DFT results

Experiment gives CaSi2 (layered Zintl phase, R-3m) a highest zone-centre phonon of 415 cm⁻¹ (powder, Raman spectroscopy). With MACE-MPA-0 (machine-learned potential), we obtain for EuGe2-type CaSi2 [P-3m1] (remark: without LO-TO splitting) a highest-frequency Γ mode without LO–TO splitting of 388 1/cm. Calculations on trigonal TiMoS2Se2 [P3m1, #156] (ε_biax = +4.5% in the (0001) plane) with LDA yield a calculated bandgap energy of 0.0 eV.